First-principles data

Formula	Symmetry	Case	measured	Method	Result
In₉Ta₄F₂₄ (indium tantalum fluoride)	P1̄	-	-	r²SCAN+rVV10	formation energy -2.7 eV/atom
K₂SnGeH₆	Pmc2₁	-	-	r²SCAN+rVV10	magnetic moment 0.0 μB/atom
Lu₃Ru₃GeAs₂	P6̄2m	-	-	phonons alone in PBEsol, at 300 K	mean free path of electrons at 300 K 11.9 nm
LiAgSn2Te3	R3m	-	-	r²SCAN+rVV10	volume 28 Å³/atom
lutetium carbodiimide	C2/m	-	-	rev-vdW-DF2	magnetic moment 0.0 μB/atom
Cs₅KAs₂ (cesium potassium arsenide)	P4/mmm	-	-	r2SCAN	electronic permittivity 6.76
Li₄NpO₅ (lithium neptunium oxide)	I4/m	-	-	r2SCAN	density 5.86 g/cm³; energy above competing phases -32 meV/atom; cohesive energy 5.11 eV/atom
TiAu2Cd	Fm-3m	(111) surface	-	PBEsol	work function 4.5 eV
Sc₂NH	P3m1	-	-	r2SCAN	largest atomic moment 0.13 μB; magnetisation 0.16 T; size of the spin polarisation at Fermi level 12 %; lead of parallel spins over the best other order 108.3 meV per magnetic atom
Na₃LuF₆ (sodium lutetium fluoride)	R3	-	-	r2SCAN	magnetic moment 0.0 μB/atom
mercury(II) molybdate	I4₁/a	-	HgMoO4 (C2/c): volume 13.58 Å³/atom (diffraction)	r2SCAN	volume 13 Å³/atom
intermetallic MnOs	Pm3̄m	-	-	r2SCAN	magnetic moment 1.5 μB/atom
InGeS	R3̄m	-	-	r²SCAN+rVV10	density 4.81 g/cm³; energy above competing phases 23 meV/atom; cohesive energy 3.72 eV/atom
TlIn₂Cl₃ (thallium indium chloride)	Cmcm	-	-	r2SCAN	electron mass in the lightest direction 0.33 mₑ; electron mass in the heaviest direction 0.40 mₑ; density-of-states mass of the electrons 0.52 mₑ; electrons' distance to the next band at their edge 0.05 eV; electrons' least distance to the next band, among the states near their edge 0.05 eV; hole mass in the lightest direction 0.22 mₑ
Na₂InNpO₆ (sodium indium neptunium oxide)	P2₁/c	-	-	r2SCAN	bulk modulus 96 GPa
Mg₃NF₃	Pm3̄m	-	volume 10.71 Å³/atom (diffraction)	r2SCAN	volume 11 Å³/atom
NaSbSe₂	Pm	-	-	r2SCAN	volume 27 Å³/atom
SrIn3Ge	I4mm	compare: mixture	-	LDA against the same mixture	energy in LDA above the mixture of its competing phases 54 meV per atom
AuInSnTe₄ (gold indium tin telluride)	I4̄	-	-	HSE06	calculated band gap 0.7 eV
Sc(CN₂)F	C2/m	-	-	HSE06	calculated least direct gap 4.92 eV; density 2.35 g/cm³; energy above competing phases 40 meV/atom
Na3VO4	P-421c	-	Na3VO4 (cubic): density 2.722 g/cm³	r2SCAN	density 2.87 g/cm³; energy above competing phases 8 meV/atom; cohesive energy 4.74 eV/atom
CuInSn₂P₄ (copper indium tin phosphide)	I4̄	-	-	r2SCAN	magnetic moment 0.0 μB/atom
Hg₂HfCl₆ (mercury hafnium chloride)	I4̄	-	-	HSE06	calculated least direct gap 3.02 eV
BaO	R3m	-	-	r2SCAN	volume 22 Å³/atom
intermetallic Ba₂CaMgPb₂	P4̄m2	-	-	r2SCAN	formation energy -0.7 eV/atom
Ni₂TiTe₂ (nickel titanium telluride)	R3̄m	-	-	r²SCAN+rVV10	density 6.98 g/cm³; energy above competing phases 42 meV/atom; cohesive energy 4.45 eV/atom; states at Fermi level 0.44 per eV per atom
LiSrN (lithium strontium nitride)	Pnma	-	-	r²SCAN+rVV10	lowest optical vibration at Γ 66 cm⁻¹; highest vibration at Γ, with the longitudinal shift 597 cm⁻¹
lithium orthoniobate	Pmn2₁	-	-	PBE0	calculated band gap 7.9 eV
PtGeSe	Pca21	-	-	r2SCAN	electronic permittivity 19.17; lowest optical vibration 101 cm⁻¹; highest vibration at Γ, with the longitudinal shift 276 cm⁻¹; largest principal refractive index 4.40; mean Born charge of Pt -2.56 e
NaZr₂N₃ (sodium zirconium nitride)	Immm	-	-	r²SCAN, of the electrons alone, at long wavelengths	refractive index 2.965; birefringence 0.385
vacancy-ordered double perovskite Cs2PdBr6	Fm-3m	-	-	r2SCAN	volume 35 Å³/atom
HfNbN2	P63/mmc	-	-	PBEsol	formation energy -1.5 eV/atom